HSE06 predicts that PuSn2 in No. 65 (remark: doubtful: it relaxed to a cell whose proportions differ from the given one's by over 8%) has a density of states within about 0.4 eV of the Fermi level of 0.538 states/eV per atom and a largest spin moment on one atom of 5.147 μB.
r2SCAN predicts that Ga2ScSe6Y3 in No. 8 (-0.8% biaxial strain in the (100) plane) has a density of states within about 0.4 eV of the Fermi level of 0.467 states/eV per atom, an energy relative to the unstrained cell of 1.010 meV/atom and a mean in-plane stress, positive in tension of -0.824 GPa.
MS-PBEl gives Y5O7 in C2/m a density of states within about 0.4 eV of the Fermi level of 0.120 states/eV per atom.
r²SCAN+SOC predicts that N7Ru3Ti2Zr2 in No. 160 (-0.5% biaxial strain in the (0001) plane) has a density of states within about 0.4 eV of the Fermi level of 0.300 states/eV per atom.
r²SCAN+SOC predicts that VO in F-43m (remark: not the ground state) has a density of states within about 0.4 eV of the Fermi level of 0.480 states/eV per atom, a largest spin moment on one atom of 2.097 μB, a largest orbital moment on one atom, in size of 0.019 μB and an energy relative to the R-3m structure of -122.3 meV/atom.
r2SCAN predicts that MnPd4Sc5 in No. 123 (spins alternating (100) planes) has a density of states within about 0.4 eV of the Fermi level of 0.696 states/eV per atom.
HSE06 gives La6GdSe8 in Fm-3m a density of states within about 0.4 eV of the Fermi level of 0.395 states/eV per atom, a spin polarisation near the Fermi level of 7.62 % and a largest spin moment on one atom of 7.108 μB.
PBEsol predicts that La2PPt8 in No. 38 (+2.4% uniaxial strain along [100]) has a density of states within about 0.4 eV of the Fermi level of 0.465 states/eV per atom, an energy relative to the unstrained cell of 6.787 meV/atom and a uniaxial stress, positive in tension of 4.980 GPa.
r2SCAN predicts that ordered TiTa0.5Nb2.5 in No. 131 has a density of states within about 0.4 eV of the Fermi level of 1.525 states/eV per atom.
r2SCAN predicts that CHf6N5 in No. 12 has a density of states within about 0.4 eV of the Fermi level of 0.256 states/eV per atom.
HSE06 predicts that Cu2FeNiZr8 in No. 89 (+3.6% shear strain between [001] and [110]) has a density of states within about 0.4 eV of the Fermi level of 0.837 states/eV per atom, an energy relative to the unstrained cell of 1.564 meV/atom and a shear stress of 0.771 GPa.
rSCAN gives MgS2Sn in No. 123 a density of states within about 0.4 eV of the Fermi level of 0.049 states/eV per atom.
LDA predicts that CoCu3Ir4Sr8 in No. 160 has a density of states within about 0.4 eV of the Fermi level of 0.696 states/eV per atom, a spin polarisation near the Fermi level of -16.72 % and a largest spin moment on one atom of 0.888 μB.
r²SCAN+rVV10 predicts that C2PbSi9 in No. 156 has a density of states within about 0.4 eV of the Fermi level of 0.146 states/eV per atom.
r2SCAN gives Cu3SbSe4 in No. 38 a density of states within about 0.4 eV of the Fermi level of 0.519 states/eV per atom and an energy relative to the I-42m order of 50.80 meV/atom.
PBEsol predicts that CoMn3 in No. 115 has a density of states within about 0.4 eV of the Fermi level of 1.252 states/eV per atom and a largest spin moment on one atom of 0.971 μB.
HSE06 predicts that Ge2MnNiSr in No. 5 has a density of states within about 0.4 eV of the Fermi level of 0.294 states/eV per atom, a spin polarisation near the Fermi level of 8.33 % and a largest spin moment on one atom of 4.250 μB.
optPBE-vdW predicts that NpPd3 in P63/mmc has a density of states within about 0.4 eV of the Fermi level of 2.090 states/eV per atom, a spin polarisation near the Fermi level of 92.67 % and a largest spin moment on one atom of 3.453 μB. Experimentally, NpPd3 (Pm-3m) has an ordered moment of 2 μB (for Np, neutron diffraction).
rSCAN gives W3ZrS8 in P-6m2 (on the lattice of W3VS8) a density of states within about 0.4 eV of the Fermi level of 0.122 states/eV per atom.
rev-vdW-DF2 gives NbWS2Se2 in Pm (+1.6% biaxial strain in the (001) plane) a density of states within about 0.4 eV of the Fermi level of 0.392 states/eV per atom, an energy relative to the unstrained cell of 6.653 meV/atom and a mean in-plane stress, positive in tension of 3.416 GPa.
r2SCAN predicts that GeMo2Nb4Si3 in No. 38 has a density of states within about 0.4 eV of the Fermi level of 0.587 states/eV per atom.
vdW-DF-cx gives Ca3O7Re2 in No. 139 a density of states within about 0.4 eV of the Fermi level of 0.377 states/eV per atom.
PBEsol gives B4CrFe in No. 191 a density of states within about 0.4 eV of the Fermi level of 0.634 states/eV per atom, a spin polarisation near the Fermi level of 11.98 %, a shear modulus (Hill average) of 151.6 GPa, a Young's modulus (Hill average) of 383.9 GPa, an elastic constant C11 of 554.4 GPa and an elastic constant C12 of 195.5 GPa.
r²SCAN-L gives InFeIr2 in P4/mmm (P4/mmm order with 33% unlike pairs) a density of states within about 0.4 eV of the Fermi level of 0.758 states/eV per atom, a spin polarisation near the Fermi level of 3.55 % and a largest spin moment on one atom of 2.928 μB.
r2SCAN gives O3S4Sr3Ta2 in No. 173 (on the lattice of Ba3Ta2O3S4) a density of states within about 0.4 eV of the Fermi level of 0.270 states/eV per atom.
PBEsol predicts that C6Nb2Si3W in No. 156 (+2% uniaxial strain along [1-100], other dimensions held) has a density of states within about 0.4 eV of the Fermi level of 0.284 states/eV per atom, an energy relative to the unstrained cell of 5.014 meV/atom and a uniaxial stress, positive in tension of 6.849 GPa.
PBEsol gives AgAl5IrY in No. 12 (+2% uniaxial strain along [010], other dimensions held) a density of states within about 0.4 eV of the Fermi level of 0.350 states/eV per atom, an energy relative to the unstrained cell of 3.780 meV/atom and a uniaxial stress, positive in tension of 3.190 GPa.
MS-B86bl gives CuHfPb in No. 62 (+2% biaxial strain in the (100) plane) a density of states within about 0.4 eV of the Fermi level of 0.519 states/eV per atom.
HSE12s predicts that Fe2Pd7Pt3 in No. 12 has a density of states within about 0.4 eV of the Fermi level of 0.469 states/eV per atom, a spin polarisation near the Fermi level of -51.73 % and a largest spin moment on one atom of 3.992 μB.
PBEsol gives orthorhombic LaMnO3 a density of states within about 0.4 eV of the Fermi level of 0.234 states/eV per atom, a spin polarisation near the Fermi level of -3.89 % and a largest spin moment on one atom of 3.447 μB. In experiments on it, the ordered moment is 3.9 μB (perovskite, for Mn).
HSE06+D3(BJ) gives Mo2Se8TiV in No. 25 a density of states within about 0.4 eV of the Fermi level of 0.236 states/eV per atom, a spin polarisation near the Fermi level of -9.82 % and a largest spin moment on one atom of 1.124 μB.
HSE06 gives Fe2Mn in No. 12 (-1.5% uniaxial strain along [010]) a density of states within about 0.4 eV of the Fermi level of 0.374 states/eV per atom and a largest spin moment on one atom of 3.400 μB.